At the DFT-PBE level, trirutile TiLi2F6 (uniaxial strain ε = -1% along [100]) shows a lattice parameter c of 9.071 Å, a density of 2.906 g/cm^3, a nearest-neighbor distance averaged over all atoms of 1.925 Å, a minimum first-shell coordination distance d_min of Li of 2.045 Å, a maximum distance from Li to its first-shell neighbors of 2.120 Å and an avg. transverse strain εT of 0.294 %. Experiment gives unstrained TiLi2F6 (P42/mnm) a = 4.63, c = 8.935 Å (diffraction).
At the DFT-PBE level, FeMnAs [P-62m] (under biaxial strain of -0.75% in the (10-10) plane) shows a lattice parameter c of 3.313 Å, a density of 7.947 g/cm^3, a minimum first-shell coordination distance d_min of Fe of 2.340 Å, a maximum distance from Fe to its first-shell neighbors of 2.397 Å and an out-of-plane strain ε⊥ for the (10-10) orientation of 0.708 %. Experimentally, unstrained FeMnAs (P-62m) has a = 6.263, c = 3.544 Å (diffraction).
At the DFT-PBE level, NbZr3C4 [R-3m] (uniaxial strain ε = +2.4% along [1-100]) shows a lattice parameter c of 32.07 Å, a density of 6.755 g/cm^3, a nearest-neighbor distance averaged over all atoms of 2.312 Å, a minimum first-shell coordination distance d_min of C of 2.274 Å, a maximum distance from C to its first-shell neighbors of 2.379 Å and an avg. transverse strain εT of -0.492 %.
According to DFT-PBEsol, AgCuCl2 [P-4m2] (2 GPa) (remark: doubtful) has a lattice parameter c of 6.136 Å.
According to DFT-r2SCAN, Li2Ba [P6/mmm] (remark: doubtful) has a lattice parameter c of 4.500 Å.
According to DFT-PBEsol, gamma-CuTi (under biaxial strain of +1% in the (100) plane) has a lattice parameter c of 5.901 Å, a density of 6.618 g/cm^3, a nearest-neighbor distance averaged over all atoms of 2.574 Å, a minimum first-shell coordination distance d_min of Ti of 2.616 Å, a maximum distance from Ti to its first-shell neighbors of 3.158 Å and an out-of-plane strain ε⊥ for the (100) orientation of -1.226 %. Measurements on unstrained CuTi (amorphous) find a density of 6.25 g/cm³. Measurements on unstrained CuTi (γ, B11, P4/nmm) find a = 3.12, c = 5.9 Å.
At the DFT-PBE level, CuNaO [I4/mmm] (under biaxial strain of -1.5% in the (100) plane) shows a lattice parameter c of 4.675 Å, a density of 3.689 g/cm^3, a nearest-neighbor distance averaged over all atoms of 2.017 Å, a minimum first-shell coordination distance d_min of Cu of 1.848 Å, a maximum distance from Cu to its first-shell neighbors of 1.850 Å and an out-of-plane strain ε⊥ for the (100) orientation of 1.156 %. Experiment gives unstrained CuNaO (I4/mmm) a = 8.861, c = 4.666 Å (diffraction).
According to DFT-PBEsol, Tl2Te5 [I4/m] (under biaxial strain of -1.6% in the (110) plane) has a lattice parameter c of 7.265 Å, a density of 7.636 g/cm^3, a nearest-neighbor distance averaged over all atoms of 2.904 Å, a minimum first-shell coordination distance d_min of Tl of 2.885 Å, a maximum distance from Tl to its first-shell neighbors of 2.893 Å and an out-of-plane strain ε⊥ for the (110) orientation of 0.698 %.
According to DFT-PBEsol, TaLi3O4 [Pmn2_1] (remark: doubtful) has a lattice parameter c of 4.786 Å.
At the DFT-PBEsol level, Al3Nb2Ti3 [P6_3/mcm] (under biaxial strain of -0.75% in the (10-10) plane) shows a lattice parameter c of 5.127 Å, a density of 5.062 g/cm^3, a nearest-neighbor distance averaged over all atoms of 2.642 Å, a minimum first-shell coordination distance d_min of Ti of 2.662 Å, a maximum distance from Ti to its first-shell neighbors of 3.315 Å and an out-of-plane strain ε⊥ for the (10-10) orientation of 0.819 %.
At the DFT-PBEsol level, beta-Si3N4 [P63/m] (+1% biaxial strain in the (10-10) plane) shows a lattice parameter c of 2.948 Å, a density of 3.113 g/cm^3, a nearest-neighbor distance averaged over all atoms of 1.746 Å, a minimum first-shell coordination distance d_min of Si of 1.740 Å, a maximum distance from Si to its first-shell neighbors of 1.757 Å and an out-of-plane strain ε⊥ for the (10-10) orientation of -0.759 %. Experiment gives unstrained Si3N4 (β (hP14), P63/m) a = 7.608, c = 2.911 Å. Experiment gives unstrained Si3N4 (β, P63/m) a density of 3.1 g/cm³ (ceramic, hot-pressed).
At the DFT-PBEsol level, Cs2Tl2BrCl5 [I4mm] (-2.4% uniaxial strain along [100]) shows a lattice parameter c of 11.34 Å, a density of 4.503 g/cm^3, a nearest-neighbor distance averaged over all atoms of 2.873 Å, a minimum first-shell coordination distance d_min of Tl of 2.602 Å, a maximum distance from Tl to its first-shell neighbors of 3.084 Å and an avg. transverse strain εT of 0.948 %.